Calculated properties

crystal & symmetry & system & theory & volume [A^3/atom] & expt. \\
\hline
trigonal Zn$_5$HgSe$_3$Te$_3$ & P3m1 & - & r2SCAN meta-GGA & 26.7 & - \\
trigonal ScAl$_6$BSb$_8$ & P3m1 & - & r2SCAN meta-GGA & 28.8 & - \\
GaVSe4 & Pnc2 & - & r2SCAN meta-GGA & 21.0 & - \\
monoclinic indium bismuthide & P2/m & P2/m order with 42% unlike pairs & DFT (PBEsol) & 29.2 & InBi (P4/nmm): volume = 29.88 Å³/atom (diffraction) \\